Calculated properties

At the DFT (r2SCAN) level, LuScAsTe (R3m, #160) shows a D<sub>calc</sub> of 7.289 g/cm3, a mean nearest-neighbour (NN) spacing of 2.797 angstrom, an a of 3.987 angstrom, a unit cell dimension c of 20.97 angstrom and an average Lu-site bond length (6 nearest neighbors) of 2.949 angstrom.

At the HSE06+D3(BJ) level, V2MoTe6 (C2/m) (-2.25% uniaxial strain along [010]) shows a cell volume per atom of 22 Å^3/atom.

At the SCAN+rVV10 level, Mg<sub>2</sub>ScZn (P4mm, #99) (remark: doubtful: it includes the strain energy of another functional's geometry) shows a formation enthalpy of -0.2 eV/atom.

At the hybrid DFT (HSE06) level, Al3GaSb2Bi2 (Fmm2) (-1% uniaxial strain along [010]) shows a maximum first-shell bond length around aluminum of 2.732 angstrom and an average Poisson strain of 0.238 %.

At the r2SCAN+D3(BJ) level, ScIn<sub>3</sub>AlN<sub>5</sub> (R3m, #160) shows a hole effective mass (harmonic mean over directions) of 0.535 m_e.

At the DFT (LDA) level, 3R-WS2 (R3m) (-2.4% biaxial strain in the (0001) plane) shows a calculated band gap of 1.0 eV. When unstrained WS2 (3R, R3m) is measured, the optical gap is 2.07 eV.

At the r2SCAN+D4 level, BiTeI (C2/m, #12) (remark: doubtful: it includes the strain energy of another functional's geometry) shows a formation enthalpy of -0.5 eV/atom. As measured, BiTeI (P3m1) has a formation enthalpy of -82.58 kJ/mol (298 K, EMF data of Aliev and Babanly 2008).

According to PET-OMat-S (machine-learned potential), Hf<sub>3</sub>Rh (Fm-3m, #225) (remark: without LO-TO splitting) has a maximum zone-center phonon frequency (no LO-TO splitting) of 128 cm⁻¹.

At the DFT (r2SCAN) level, CaMgTe<sub>2</sub> (P-4m2, #115) shows a D<sub>calc</sub> of 3.416 g/cm3, a mean nearest-neighbour (NN) spacing of 2.881 angstrom, an average distance between Mg and its 4 nearest neighbours of 2.824 angstrom and an average distance between Ca and its 4 nearest neighbours of 3.052 angstrom.

At the DFT (LDA) level, SrPd<sub>2</sub>In (P6<sub>3</sub>/mmc, #194) shows a formation enthalpy of -0.7 eV/atom.

According to DFT-PBEsol, Y<sub>2</sub>ScInN<sub>4</sub> (Cmmm, #65) (remark: doubtful) has an average ε<sub>∞</sub> of 10.36 and a zero-frequency electronic refractive index (directional average) of 3.218.

According to r2SCAN+D4, Na<sub>2</sub>LiAgAu<sub>2</sub>C<sub>6</sub> (C2, #5) (remark: doubtful) has an electron band mass of 0.34 m_e.

At the optB88-vdW level, NaInO<sub>2</sub> (I-42d, #122) shows a calculated band gap of 1.4 eV. When NaInO2 (R-3m) is measured, the optical gap is 3.85 eV (from a Tauc plot, at an unstated temperature, by diffuse reflectance, on a powder).

According to DFT (r2SCAN), RuMo<sub>2</sub>Al (Ama2, #40) has a cell volume per atom of 15 Å^3/atom.

According to DFT (r2SCAN), HfAsP (P4/nmm) has a cell volume per atom of 17 Å^3/atom.

According to DD-RSH-CAM+SOC, Al<sub>2</sub>O<sub>3</sub> (C2/m, #12) has a calculated band gap of 8.7 eV. Experiment gives Al2O3 (phase not stated) a band gap of 9.2 eV.

According to optB86b-vdW, MgP (P-6m2) (remark: doubtful) has a Fermi velocity averaged over the Fermi surface of 6.434 10⁵ m/s.

According to DFT-PBEsol, CoTe (P63/mmc) has an average DOS within approximately ±0.2 eV of the Fermi level of 0.796 states/eV per atom and a Fermi velocity averaged over the Fermi surface of 3.729 10⁵ m/s.

At the PET-OMat-S (machine-learned potential) level, TiNbC<sub>2</sub> (R-3m, #166) shows a cell volume per atom of 11 Å^3/atom.

According to evGW@r2SCAN, Cs<sub>2</sub>SnBrI<sub>3</sub> (Immm, #71) has a calculated band gap of 2.2 eV.

At the DFT (r2SCAN) level, Na<sub>2</sub>Li<sub>2</sub>Zn<sub>2</sub>SeS<sub>3</sub> (Cm, #8) shows a formation enthalpy of -1.2 eV/atom.

According to PET-OMat-S (machine-learned potential), Na<sub>2</sub>BeGeSe<sub>3</sub>S (P1, #1) (under biaxial strain of +0.75% in the (001) plane) has a cell volume per atom of 24 Å^3/atom.

According to DFT (r2SCAN), Ga<sub>3</sub>AlPBi<sub>3</sub> (Pmm2, #25) (same cell size and shape as Ga<sub>3</sub>AlPSb<sub>3</sub>) (remark: without LO-TO splitting) has a maximum zone-center phonon frequency (no LO-TO splitting) of 394 cm⁻¹.

At the AM05 level, L12 CrNi3 (Pm-3m) (-1% uniaxial strain along [001]) shows a cell volume per atom of 11 Å^3/atom.

At the DFT-PBEsol level, Fe2Si (P-3m1) (+2.25% shear strain between [0001] and [11-20]) shows an average DOS within approximately ±0.2 eV of the Fermi level of 0.578 states/eV per atom, a spin polarization near the Fermi level of 52.99 %, a maximum local spin moment of 2.549 Bohr magnetons, a strain energy E<sub>s</sub> of 2.050 meV per atom and a shearing stress of 2.773 GPa.

At the DFT-PBEsol level, PtAu5 (Cmmm) shows an average DOS within approximately ±0.2 eV of the Fermi level of 0.324 states/eV per atom.

According to hybrid DFT (HSE06), Sr2Mg3AsP7 (Cm) has a calculated band gap of 1.5 eV.

At the rVV10 level, SnPS<sub>3</sub> (R-3, #148) (-1% [11-20] uniaxial strain) shows a frequency of the lowest Γ-point optical mode (negative values denote imaginary frequencies) of 41.39 cm⁻¹.

According to DFT (r2SCAN), WB4 (P63/mmc) has an average DOS within approximately ±0.2 eV of the Fermi level of 0.097 states/eV per atom, a Hill-averaged shear modulus G<sub>H</sub> of 229.3 GPa, a VRH Young's modulus of 550.4 GPa, an elastic constant C<sub>11</sub> of 569.5 GPa, an elastic constant C<sub>12</sub> of 123.6 GPa and an elastic constant C<sub>13</sub> of 109.2 GPa.

At the r2SCAN+D3(BJ) level, Mg2SeTe (P3m1) shows a cell volume per atom of 29 Å^3/atom.

At the DFT-PBEsol level, TaAgAl (Imma) (remark: without LO-TO splitting) shows a maximum zone-center phonon frequency (no LO-TO splitting) of 478 cm⁻¹.

At the HSE06+BSE level, RbSrTlCl₆ (P312, #149) (same cell size and shape as CsSrTlCl₆) shows a binding energy of the lowest zero-momentum exciton of 2.148 eV and a photon energy of the first optically allowed exciton resonance of 2.234 eV.